DFT results

With r²SCAN, we obtain for CsRbInGaO4 in I-4 (external pressure of 9 GPa) (remark: doubtful: two programs disagree under PBEsol) a Δn (ne − no) of -0.059.
Calculations on HfTiSe2Te2 in P3m1 (under biaxial strain of -1% in the (0001) plane) with r²SCAN+rVV10 yield a mean atomic volume of 26.2 Å³ per atom.
With GGA-PBEsol, we obtain for KSeO2H in P21/m (remark: doubtful) a hole conductivity effective mass (directional harmonic mean) of 2.331 mₑ.
Calculations on SrCaPd2O6 in Amm2 with LDA yield an enthalpy of formation of -1.88 eV/atom.
Calculations on MgCd5S2Te4 in P3m1 with TM yield a me* of 0.11 mₑ.
Calculations on YGaO3 in R32 with HSE06 yield a calculated smallest direct gap of 5.086 eV.
With r²SCAN, we obtain for LaInTe2 in R3m a cell parameter a of 4.628 angstrom, a length of lattice vector c of 24.72 angstrom, a calculated density of 5.530 g cm⁻³, a nearest-neighbor distance averaged over all atoms of 3.283 angstrom, a shortest center-to-vertex distance in the Te coordination polyhedron of 3.219 angstrom and a first-shell Te bond distance (max.) of 3.604 angstrom.
Calculations on Sn2Si5C in Cmm2 with OFR2 yield an enthalpy of formation of 0.32 eV/atom.
With GGA-PBEsol, we obtain for Ru2RhNiAl4 in Pmm2 (ε = -3% along [100], all other strain components zero) (remark: doubtful: the average over energy may be far from the value at the Fermi level itself, and can even change the other way) a D(E) averaged from about 0.2 eV below to about 0.2 eV above EF of 0.257 states/eV per atom.
Calculations on La2CuSi in Fm-3m with BLYP yield a mean atomic volume of 26.7 Å³ per atom.
With SevenNet-l3i5 (machine-learned potential), we obtain for Ti2YS in R3m a modulus of rigidity (Hill average) of 20.25 GPa, a Young's modulus (Voigt–Reuss–Hill average) of 55.14 GPa, a C11 of 101.0 GPa, a C12 of 61.37 GPa, a C13 of 44.37 GPa and a C33 of 96.57 GPa.
With PET-OMat-S (machine-learned potential), we obtain for Ba2MgZnAl in Cm a mean atomic volume of 33.0 Å³ per atom.
Calculations on CsInW2O8 in P-3m1 with r²SCAN yield a lowest zone-centre optic mode frequency (negative when imaginary) of -35.73 cm-1, an orientationally averaged electronic relative permittivity εr,∞ of 2.695, an orientationally averaged refractive index in the long-wavelength limit of 1.642 and a Δn (ne − no) of -0.035.
With PBEsol+U, we obtain for LaFeF6 in Fm-3m (under biaxial strain of +1.6% in the (110) plane) a largest local spin magnetic moment μ_spin of 4.520 Bohr magnetons.
Calculations on Pt5InAs in P4/mmm with r²SCAN yield a bulk resistivity at room temperature of 15.2 uOhm cm.
With r²SCAN, we obtain for Zn2STe in P3m1 a mean atomic volume of 23.9 Å³ per atom.
Calculations on cristobalite-type GeO2 in P41212 with GGA-PBEsol yield a lowest zone-centre optic mode frequency (negative when imaginary) of 69.55 cm-1, an orientationally averaged electronic relative permittivity εr,∞ of 2.986, an orientationally averaged refractive index in the long-wavelength limit of 1.728 and a Δn (ne − no) of -0.007. In the lab, GeO2 (P42/mnm) shows an electronic permittivity of 4.1 (in the basal plane). In the lab, GeO2 (amorphous) shows a refractive index of 1.6. In the lab, GeO2 (hexagonal, P3121) shows a size of the birefringence of 0.04.
Calculations on Mn2CdSi in P4/mmm with r²SCAN yield a magnetization M of 1.41 μB/atom.
Calculations on ScPd5Al4 in P4/mmm with HISS yield a D(E) averaged from about 0.2 eV below to about 0.2 eV above EF of 0.313 states/eV per atom.
Calculations on TiCu3Al2 in P4/mmm with HSE06 yield a magnetization M of 0.15 μB/atom.
Calculations on BeCdSeTe in Cc with TM yield an enthalpy of formation of -0.46 eV/atom.
With optB88-vdW, we obtain for PdAl in P213 a D(E) averaged from about 0.2 eV below to about 0.2 eV above EF of 0.275 states/eV per atom.
With MS0, we obtain for Hf2NbIn in Cmmm a D(E) averaged from about 0.4 eV below to about 0.4 eV above EF of 0.933 states/eV per atom.
With r²SCAN, we obtain for VInSbF6 in P3 (under biaxial strain of -1% in the (0001) plane) a largest local spin magnetic moment μ_spin of 2.358 Bohr magnetons.
With HSE06, we obtain for Ta2W4Nb in R-3m a D(E) averaged from about 0.2 eV below to about 0.2 eV above EF of 0.556 states/eV per atom, a modulus of rigidity (Hill average) of 76.99 GPa, a Young's modulus (Voigt–Reuss–Hill average) of 210.8 GPa, a C11 of 363.8 GPa, a C12 of 227.8 GPa and a C13 of 218.2 GPa.
With HSEsol, we obtain for FrCsRhF5 in Pmmm a me* of 0.71 mₑ.
With GW (G0W0@HSE06), we obtain for CdHg2ZnTe4 in P3m1 a calculated band-gap energy of 0.76 eV.
Calculations on LiInTe2 in P-3m1 with GAM yield an incompressibility of 24 GPa.
Calculations on GeSi5 in Imm2 (external pressure of 4 GPa) with GFN1-xTB (tight binding) yield a calculated band-gap energy of 0.35 eV.
Calculations on ZrHf2Mo in P4/mmm with HSE06 yield a mean atomic volume of 20.8 Å³ per atom.
Calculations on Mg2CdSc6Ga3 in Cmmm with GGA-PBEsol yield a lowest zone-centre optic mode frequency (negative when imaginary) of 53.42 cm-1.
With SCAN0, we obtain for In2Ga2S5Se in C2 (-1.5% uniaxial strain along [100]) a calculated band-gap energy of 1.96 eV.